Simulation summary

formula & space group & system & measured & method & computed band gap [eV] \\
\hline
Zr2SiGeO8 & Pmmm & -0.5% biaxial strain in the (010) plane & - & HSE06@PBE & 3.39 \\
ordered Hf0.5Zr0.5O2 & No. 59 & ε_biax = +0.8% in the (001) plane & - & HSE06@PBE & 6.09 \\
InAl2AsSb2 & Cm & - & - & HSE06@PBE & 1.22 \\
tetragonal InTe & - & +6.75% [001]/[100] shear strain & unstrained InTe (I4/mcm): band gap = 0.22 eV (polycrystal, optical absorption) & PBE & 0.00 \\
Zr5TiN6 & No. 12 & - & - & PW91 & 0.00 \\
sphalerite-type CdSe & - & ε_[001] = -3%, uniaxial & unstrained CdSe (sphalerite, F-43m): band gap = 1.7 eV (300 K, direct) & vdW-DF-C09 & 0.52 \\
tausonite (SrTiO3) & - & ε_[111] = +1.6%, uniaxial & unstrained SrTiO3 (perovskite, Pm-3m): band gap = 3.25 eV (indirect) & PBEsol0 & 3.88 \\
LaYO3 & No. 156 & ε_biax = -1.2% in the (0001) plane & - & HSE06@PBE & 5.94 \\
ordered Hf0.75Zr0.25O2 & No. 25 & ε_biax = -1.6% in the (100) plane & - & PBE & 4.29 \\
ZrSnS4 & No. 164 & - & - & GW (G₀W₀@PBE) & 1.59 \\
ordered Cd0.5Zn0.5S & No. 115 & - & - & r²SCAN & 1.92 \\
2H-CuAlO2 & - & - & - & HSE06 & 3.52 \\
Ag2TaNbO6 & No. 146 & - & - & PBE0@PBE & 4.71 \\
FeBr2 & - & 2D slab & - & rSCAN & 0.00 \\
MgSc2Se4 spinel & - & - & optical gap = 2.3 eV (a weak edge, below a stronger one near 2.8 eV, at 295 K, from a Tauc plot of absorption, on a powder) & HSE06 & 2.03 \\
Pt8Al2Te & No. 123 & - & - & PBEsol & 0.00 \\
SrAl2ZrO6 & No. 44 & +1.6% biaxial (001) strain at constant perpendicular cell length & - & HSE06@PBE & 5.49 \\
SnGeSiN4 & Pm & +1.8% shear strain between [010] and [001] & - & HSE06@PBE & 2.82 \\
ordered AlP0.5As0.5 & No. 160 & - & - & GW (G₀W₀@PBE) & 2.05 \\
CuPt-ordered GaAlAs2 & R3m & - & - & LDA & 0.86 \\
cubic perovskite BaRuO3 & Pm-3m & +1.5% shear strain between [110] and [001] & - & PBE & 0.00 \\
Ca2PbSnF8 & P4mm & - & - & HSE06@PBE & 4.19 \\
InGaAl2P4 & No. 156 & ε_biax = +3% in the (0001) plane & - & GW (G₀W₀@PBE) & 1.53 \\
NaZnCO3F & No. 187 & - & - & HSE06@PBE & 3.89 \\